First-principles data

stannite-type Cu₂CdSnSe₄
functional: HSE06+D3
cell length a: 5.790 angstrom
c-axis lattice parameter: 11.295 angstrom
observed: a = 5.819 Å (tetragonal)

α-Bi2O2(SeO3) [Aem2]
functional: B3LYP
high-frequency relative permittivity: 4.16

Ni2MnIn [Fm-3m]
functional: DFT (PBE)
spin moment per Ni atom: 0.34 μB
spin moment per Mn atom: 3.53 μB
observed: ordered moment = 0.2 μB (for Ni, 50 K, neutron powder diffraction), ordered moment = 3.7 μB (for Mn, 15 K, XMCD)

monoclinic TlGaSe₂
functional: HSE06 hybrid DFT
remark: it relaxed far from the starting structure
cell length a: 10.904 angstrom
b: 10.903 angstrom
c-axis lattice parameter: 16.028 angstrom
lattice angle β: 100.11 degrees
observed: a = 10.772, b = 10.771, c = 15.636 Å (monoclinic layered, literature crystal structure, on the paper's own axes)

PtAs2 [Pa-3]
functional: r2SCAN meta-GGA
enthalpy of formation: -0.59 eV atom⁻¹
observed: formation enthalpy = -176 kJ/mol (give or take 0.051, at 298 K, from decomposition pressures by torsion effusion)

tetragonal Mn₂B
functional: LAK
enthalpy of formation: -0.07 eV atom⁻¹
observed: formation enthalpy = -91.6 kJ/mol, or -0.316 eV/atom (tetragonal, 298 K)

wolframite-type MnMoO₄, r2SCAN+D3 geometry
functional: HSE06 hybrid DFT
remark: on the structure from r²SCAN+D3, of the electrons alone, at long wavelengths
real part of the refractive index: 2.52
Δn: 0.286
observed: MnMoO4 (C2/m): refractive index = 2.11 (mean index, strongly birefringent)

monoclinic Li₂In₂SiSe₆ [Cc], using the r2SCAN-rVV10 relaxed structure
functional: evGW0
calculated Eg: 3.16 eV
observed: band gap = 2.54 eV (powder)